Within HSE06+D3, kesterite Cu2S4SnZn is found to have a formation energy of -0.6 eV atom⁻¹. Experimentally, it has a formation enthalpy of -468 kJ/mol, or -0.606 eV per atom (at 298 K, by reaction calorimetry from simple sulphides).

KV3Se3 (P21/m) was studied in r2SCAN (remark: the magnetic order is undecided), where its net magnetic moment μ equals 0.3 μB per atom.

O6ScY3 (Ia-3, no. 206) was studied in HSE06, where its computed min. direct gap equals 5.37 eV and its computed Eg^SOC equals 5.36 eV.

Y3NiSn2 (Pnma) was studied in r2SCAN, where its theoretical density equals 6.11 g/cm^3, its energy above the convex hull of competing phases equals 5 meV/atom, its cohesive energy per atom equals 4.69 eV atom⁻¹ and its Fermi-level density of states equals 0.50 per eV per atom.

Within r2SCAN, B2Co2Sc (I4/mmm, no. 139) is found to have an average volume per atom of 10 Å³ per atom.

Within r2SCAN, CuPt2Zr (Pmmn, no. 59) is found to have a theoretical density of 14.40 g/cm^3, an energy above the convex hull of competing phases of -24 meV/atom, a cohesive energy per atom of 6.13 eV atom⁻¹ and a Fermi-level density of states of 0.35 per eV per atom.

Within HSE06, rutile O2Sn is found to have an average volume per atom of 12 Å³ per atom. As measured, it has a volume of 11.91 Å³/atom (diffraction).

Within r2SCAN, the (2 0 1) surface of InPdTi6 (Pm-3, no. 200) is found to have a surface formation energy of 1.9 J/m².

Within r2SCAN, SrAg8Ga4 (I4/mmm) is found to have a shear modulus of 22 GPa and an elastic modulus (E) of 59 GPa.

Within HSE06, beta-BiI (remark: without spin-orbit coupling) is found to have a computed VBM–CBM gap of 1.2 eV. Experimentally, BiI (C2/m) has a band gap of 0.12 eV (at 316 K, by angle-resolved photoemission, on a single crystal).

Within G0W0 with the Bethe-Salpeter equation (from r2SCAN), SrTe2 (I4/mcm) (remark: estimated for the indirect exciton, with the direct one at 2.21 eV) is found to have a computed optical energy gap from BSE on top of G0W0 of 1.13 eV.

Within r2SCAN, Ni3Cu (I4/mmm) is found to have a bulk modulus of 205 GPa.

Within r2SCAN, BaP2Pd3 (C2/m, no. 12) is found to have a theoretical density of 7.33 g/cm^3, an energy above the convex hull of competing phases of 46 meV/atom, a cohesive energy per atom of 4.30 eV atom⁻¹ and a Fermi-level density of states of 0.51 per eV per atom.

2H-Te2W (P63/mmc, no. 194) was studied in AMSET (on r2SCAN's bands), where its μe in the photovoltaic cell equals 776.0 cm2/V·s and its hole mobility μp in the solar cell equals 852.2 cm2/V·s.

Within r2SCAN, KPaAs2 (R-3m) is found to have a shear modulus of 25 GPa and an elastic modulus (E) of 63 GPa.

The (2 1 1) surface of B2 CoTi (Pm-3m, no. 221) was studied in r2SCAN, where its electron work function equals 3.7 eV.